* Zn4ON2 (R3m): r²SCAN+rVV10 net magnetic moment μ 0.00 Bohr magnetons per atom
* LaMgPtSn (#216): DFT-PBE net magnetic moment μ 0.00 Bohr magnetons per atom
* CuMnF₅ (#2): r²SCAN+U net magnetic moment μ 0.00 Bohr magnetons per atom
* Mn(AsF6)F2 (C2): r²SCAN+U+rVV10 net magnetic moment μ 0.00 Bohr magnetons per atom
* Gd₂NiMnO₆ (#14): DFT-PBE net magnetic moment μ 0.90 Bohr magnetons per atom [expt.: saturation moment per atom 1.89 μB (monoclinic double perovskite P21/n, ceramic, 2 K, SQUID-VSM isothermal magnetisation)]
* Li₉Fe₂Pd₉ (#99): DFT-r2SCAN (remark: the magnetic order is undecided) net magnetic moment μ 0.34 Bohr magnetons per atom
* BeH(BH₄) (#24): DFT-PBE net magnetic moment μ 0.00 Bohr magnetons per atom
* W₃Cr (#223): DFT-PBE net magnetic moment μ 0.00 Bohr magnetons per atom
* K2VO(O2)2F (Pnma): DFT-r2SCAN net magnetic moment μ 0.00 Bohr magnetons per atom
* Be₂U₂TiN₅ (#12): DFT-r2SCAN net magnetic moment μ 0.43 Bohr magnetons per atom
* Pa₂W₂O₁₁ (#12): DFT-r2SCAN net magnetic moment μ 0.00 Bohr magnetons per atom
* KCaH₃ (#62): DFT-PBE net magnetic moment μ 0.00 Bohr magnetons per atom
* AgCuInGaSe4 (I-4): r²SCAN+rVV10 net magnetic moment μ 0.00 Bohr magnetons per atom
* Ca₃Ge (#62): DFT-PBE net magnetic moment μ 0.00 Bohr magnetons per atom
* Pd₅AlI₂ (#139): DFT-PBE net magnetic moment μ 0.00 Bohr magnetons per atom
* BaPt2O4 (I41/a): DFT-r2SCAN net magnetic moment μ 0.00 Bohr magnetons per atom